Within r²SCAN, In4As3Sb (space group #160) is found to have a V/N of 30.1 Å³/atom.
Mn3Co4Ge (space group #139) (+1.6% biaxial strain in the (100) plane) was studied in GGA-PBEsol, where its lowest zone-center optical phonon frequency (negative if imaginary) equals 162.5 1/cm.
Hf3ZrCN3 (space group P4/mmm) was studied in GGA-PBEsol, where its formation enthalpy equals -1.68 eV/atom.
Within r²SCAN, Zn5GaSn (space group P4/mmm) is found to have a density ρ of 6.895 g/cm³, a mean nearest-neighbour distance of 2.671 Å, a unit-cell edge length a of 4.092 Å, a c of 7.412 Å and a first-shell ⟨d⟩ at the Zn site of 2.921 Å.
Pd3PtSn4 (space group Pm) was studied in HSE12s+SOC, where its V/N equals 19.2 Å³/atom.
Within r2SCANh, KLi2BP2 (space group #139) is found to have a V/N of 20.4 Å³/atom.
Within WC, LaMn2Ga2 (space group #139) (remark: not the ground state) is found to have a DOS near EF (about ±0.2 eV) of 1.005 states/eV per atom, a degree of spin polarisation around EF of -15.54 % and a max. atomic spin moment ms of 3.463 μ_B.
CdScAsS (space group #160) was studied in GGA-PBEsol (remark: without LO-TO splitting), where its highest phonon wavenumber at q = 0 (without LO–TO splitting) equals 337 1/cm.
RbInSe (space group #63) was studied in PET-MAD-S 1.6 (machine-learned potential), where its bulk modulus equals 25 GPa.
tin(IV) oxide (space group #46) was studied in GGA-PBEsol (remark: doubtful: it relaxed to a cell whose proportions differ from the given one's by over 8%), where its V/N equals 25.5 Å³/atom. In experiments on SnO2 (P42/mnm), the volume is 11.91 Å³/atom (diffraction).
Within GGA-PBEsol, SrAlGaB2O7 (space group R3) (remark: doubtful) is found to have a directional harmonic mean hole mass ⟨1/mh*⟩⁻¹ of 6.272 m0.
HfSnPtSe6 (space group R3) (-1.2% biaxial strain in the (0001) plane) was studied in rVV10, where its lowest zone-center optical phonon frequency (negative if imaginary) equals -30.92 1/cm.
BaSrCaB2O6 (space group #8) was studied in r2SCAN+D3(BJ), where its formation enthalpy equals -3.14 eV/atom.
Within r²SCAN, TaNbCo3Cu (space group #160) (-1.5% biaxial strain in the (0001) plane) is found to have a relative change in the (0001) interplanar spacing of 1.187 %.
YbNi4Au (space group #216) was studied in MACE-MPA-0 (machine-learned potential), where its formation enthalpy equals -0.29 eV/atom.
Within r²SCAN, HgMg3Te4 (space group #38) is found to have a V/N of 34.2 Å³/atom.
ZrMo2C2 (space group Immm) was studied in GGA-PBEsol, where its DOS near EF (about ±0.2 eV) equals 0.599 states/eV per atom, its unscreened plasma energy averaged over polarisation directions equals 4.789 eV and its ρ × λ (directional average) equals 10.06 10⁻¹⁶ Ω m².
Within r²SCAN, TiNbGe (space group #59) is found to have a DOS near EF (about ±0.2 eV) of 0.581 states/eV per atom.
Ga2Al3As2Sb3 (space group #160) (at 1.5 GPa) was studied in HSE12s, where its V/N equals 25.9 Å³/atom.
Within vdW-DF2, HfAu3S4 (space group #215) is found to have a formation enthalpy of -0.50 eV/atom.
Within r²SCAN, AgCu (space group #194) (on the lattice of SnCu) is found to have a theoretical band gap of 0.00 eV.
Within GGA-PBEsol, GeSi2 (space group #164) (at 1.5 GPa) is found to have a V/N of 20.5 Å³/atom.
Within PET-OMAD-S (machine-learned potential), TiNbC (space group R3m) is found to have a polycrystalline shear modulus in the Voigt-Reuss-Hill approximation of 51.75 GPa, a Hill-averaged Young's modulus of 140.6 GPa, an elastic constant C11 of 310.0 GPa, an elastic constant C12 of 102.9 GPa, an elastic constant C13 of 113.0 GPa and an elastic constant C33 of 222.7 GPa.
Within GGA-PBEsol, Ti4AgSiN2 (space group #187) is found to have an intrinsic resistivity at 300 K of 28.2 μΩ·cm.
Within SevenNet-l3i5 (machine-learned potential), Mo2Si3C5 (space group #160) is found to have a formation enthalpy of 0.14 eV/atom.
Within DFT-LDA, BaCo2O6 (space group P-31m) (remark: doubtful) is found to have a formation enthalpy of -1.64 eV/atom.
HfWCu4 (space group #216) was studied in GGA-PBEsol (remark: without LO-TO splitting), where its highest phonon wavenumber at q = 0 (without LO–TO splitting) equals 348 1/cm.
In2Al2PAs3 (space group P3m1) (-2.4% biaxial strain in the (10-10) plane) was studied in DD-RSH-CAM, where its theoretical smallest direct gap equals 1.728 eV.
Sc2Pb (space group #194) was studied in HSE, where its lowest zone-center optical phonon frequency (negative if imaginary) equals -39.26 1/cm.
Fe2Pt3 (space group #139) was studied in r²SCAN (remark: without LO-TO splitting), where its highest phonon wavenumber at q = 0 (without LO–TO splitting) equals 259 1/cm.
Within r2SCAN-L, TiNbCAs (space group #186) is found to have a formation enthalpy of -0.89 eV/atom.
Within r²SCAN, Nb3Au (space group #223) is found to have a lowest zone-center optical phonon frequency (negative if imaginary) of 79.36 1/cm.